Experimentally, unstrained WSe2 (P63/mmc) has a volume of 20.26 Å³/atom (diffraction). 3R-tungsten(IV) selenide in R3m, No. 160 (-0.5% biaxial strain in the (0001) plane) was studied in GFN1-xTB (tight binding) (remark: doubtful: it relaxed to a cell whose proportions differ from the given one's by over 8%), where its volume equals 18.6 Å3/atom.
Within WC, InAg$_2$NaCl$_6$ in R3, No. 146 is found to have a volume of 23.6 Å3/atom.
Within PBEsol, MgY3N in Pm-3m is found to have a volume of 22.4 Å3/atom.
Within PBEsol, Ga$_2$AuAlBa in Imm2, No. 44 is found to have a volume of 22.0 Å3/atom.
Within EAM (force field), Cu$_4$PtTi in F$\bar{4}$3m, No. 216 is found to have a volume of 12.8 Å3/atom.
Within r2SCAN, In$_7$P$_6$As in R3m, No. 160 is found to have a volume of 26.1 Å3/atom.
IrBa in R$\bar{3}$m, No. 166 (at 8 GPa) was studied in AM05, where its volume equals 24.6 Å3/atom.
V$_2$Se$_5$ in C2/c, No. 15 was studied in HSE06 (remark: doubtful), where its volume equals 21.8 Å3/atom.
In experiments on InS (Pnnm), the volume is 23.29 Å³/atom (diffraction). Within vdW-DF3-opt2, InS in R-3m is found to have a volume of 26.5 Å3/atom.
Within r2SCAN, NiCo$_5$Pd$_2$Ge$_4$ in Fmm2, No. 42 (remark: doubtful) is found to have a volume of 13.1 Å3/atom.
ordered Hg$_{0.5}$Zn$_{0.5}$Se in Pna2$_1$, No. 33 was studied in MACE-MPA-0 (machine-learned potential), where its volume equals 27.0 Å3/atom.
Sn$_2$OBr$_2$ in C2/m, No. 12 was studied in vdW-DF (remark: doubtful: it relaxed to a cell whose proportions differ from the given one's by over 8%), where its volume equals 34.0 Å3/atom.
In experiments on LuAsO4 (I41/amd), the volume is 12.53 Å³/atom (diffraction). scheelite-type lutetium orthoarsenate was studied in PET-OMat-S+D3(BJ) (machine-learned potential), where its volume equals 11.2 Å3/atom.
Within PBEsol+D3(BJ), ZnCaSbH in R$\bar{3}$m, No. 166 is found to have a volume of 19.6 Å3/atom.
Al$_4$In$_4$NAs$_7$ in R3m, No. 160 (at 3 GPa) was studied in GFN1-xTB (tight binding), where its volume equals 21.5 Å3/atom.
delafossite CoPdO$_2$ in R$\bar{3}$m, No. 166 (-1.6% biaxial strain in the (10-10) plane) was studied in PET-OMat-S (machine-learned potential), where its volume equals 10.3 Å3/atom.
FeMn$_3$ in Pm$\bar{3}$m, No. 221 was studied in r2SCAN, where its volume equals 10.3 Å3/atom.
Pd$_2$HfMg in Fm$\bar{3}$m, No. 225 was studied in rSCAN, where its volume equals 16.9 Å3/atom.
Within r2SCAN+rVV10, ordered InTe$_{0.25}$Se$_{0.5}$S$_{0.25}$ in Cm, No. 8 is found to have a volume of 30.3 Å3/atom.
Within r2SCAN, AlCuCoTa in Pmm2, No. 25 is found to have a volume of 13.5 Å3/atom.
CsBH$_4$ (cesium tetrahydridoborate) in F$\bar{4}$3m, No. 216 was studied in WC, where its volume equals 15.5 Å3/atom.
In the lab, unstrained Si (Ia-3) shows a volume of 18.26 Å³/atom (diffraction). Within vdW-DF3-opt1, elemental silicon-III (-1.2% uniaxial strain along [111]) is found to have a volume of 18.2 Å3/atom.
Within HSE06, SnSrS$_2$ in P4/mmm, No. 123 is found to have a volume of 26.0 Å3/atom.
Within r2SCAN, AlGa$_2$As$_2$Sb$_5$ in R3m, No. 160 is found to have a volume of 30.0 Å3/atom.
Within r2SCAN, Al$_4$In$_2$As$_3$PSb$_2$ in C2, No. 5 is found to have a volume of 26.2 Å3/atom.
Within LDA, RbMgH2F in P4/mmm is found to have a volume of 12.7 Å3/atom.
As measured, unstrained Al4C3 (R-3m) has a volume of 11.42 Å³/atom (diffraction). Within r2SCAN, rhombohedral tetraaluminium tricarbide in R$\bar{3}$m, No. 166 (-1.5% uniaxial strain along [1-100]) is found to have a volume of 11.3 Å3/atom.
As measured, unstrained IrV3 (Pm-3n) has a volume of 13.70 Å³/atom (diffraction). A15 IrV$_3$ (-1.5% uniaxial strain along [001]) was studied in PBEsol, where its volume equals 13.1 Å3/atom.
ordered In$_{0.75}$Ga$_{0.25}$P$_{0.75}$As$_{0.25}$ in Amm2, No. 38 was studied in MACE-MPA-0 (machine-learned potential), where its volume equals 25.9 Å3/atom.
Within SevenNet-l3i5 (machine-learned potential), Pd$_2$ZrCeSb$_2$ in C2/m, No. 12 (+1.5% uniaxial strain along [11-20]) is found to have a volume of 22.3 Å3/atom.
ordered Ga$_{0.5}$Al$_{0.5}$N in R3m, No. 160 (at 2 GPa) was studied in LDA, where its volume equals 10.5 Å3/atom.
GaIn$_2$As$_3$ in P3m1, No. 156 was studied in LDA, where its volume equals 25.7 Å3/atom.